trigonal Zn2SeCl2 (space group No. 164) by rVV10 (remark: doubtful) => hole mass (harmonic mean over directions) 0.343 m_e
triclinic PtS2Cl6 (space group No. 2), at a pressure of 8 GPa by HSE06+D3(BJ) => computed band gap 2.9 eV
FeNiZn2 (space group P4/mmm) by r2SCAN => magnetic moment 0.6 μB per atom
B11 AuTi, [001] axis strained by +2.4%, remaining dimensions unchanged by LDA => computed band gap 0.0 eV
trigonal Al2GaPSb2 (space group No. 156), (0001) in-plane biaxial strain of +3.6% by r2SCAN (remark: without LO-TO splitting) => highest zone-center phonon 416 cm⁻¹
cubic Zr3MgN (space group No. 221) by HSE06 => bulk modulus 138 GPa
rhombohedral Ga4In3P6As (space group No. 160), (0001) in-plane biaxial strain of -3% by GFN1-xTB (tight binding) => volume 23 Å³ per atom
monoclinic Zr5Ti (space group No. 12) by PET-OMat-S (machine-learned potential) => lowest optical phonon at the zone centre (negative if imaginary) -56.43 cm⁻¹
trigonal Nb2SrCaBa2O9 (space group No. 164) by PBEsol => formation energy -2.9 eV per atom
ScAlN2 (space group P4/nmm) by r2SCAN => volume 10 Å³ per atom
triclinic BiCdInBr5Cl (space group No. 1) by HSE06 => mean distance from Br to its 2 nearest neighbours 2.833 Å
Ba2Mg3Al (space group R-3m) by SevenNet-0 (machine-learned potential) => volume 31 Å³ per atom; vs observed: Ba2Mg3Al (P63/mmc): volume 29.41 Å³/atom (293 K, diffraction)